| Compound | Space group | Case | Functional | Remark | Highest phonon wavenumber at q = 0 (without LO–TO splitting) [1/cm] | experiment |
|---|---|---|---|---|---|---|
| MgSiSb2 | Pna2_1 | - | DFT-PBEsol | without LO-TO splitting | 346 | - |
| GaBAs2 | R3m | on the lattice of GaBP2 | PET-MAD-S 1.6 (machine-learned potential) | without LO-TO splitting | 720 | - |
| B27 titanium monosilicide | - | uniaxial strain ∥ [010]: -1.5% | MACE-MPA-0 (machine-learned potential) | without LO-TO splitting | 409 | - |
| CaBi2O6 | P4_2/mnm | - | MACE-MPA-0 (machine-learned potential) | without LO-TO splitting | 612 | - |
| HfW3Si3Ge | Pm | - | PET-OMat-S (machine-learned potential) | without LO-TO splitting | 450 | - |
| niobium phosphide (NbP) | I4_1md | - | DFT-PBE | without LO-TO splitting | 383 | highest zone-centre phonon 391 cm⁻¹ (single crystal, Raman at room temperature) |
| InFe3O6 | R3 | - | PET-OMat-S (machine-learned potential) | without LO-TO splitting | 614 | - |
| ordered In0.5Ga0.5N | P3m1 | shear strain of +1.2% between the [0001] and [1-100] directions | DFT-PBEsol | without LO-TO splitting | 646 | - |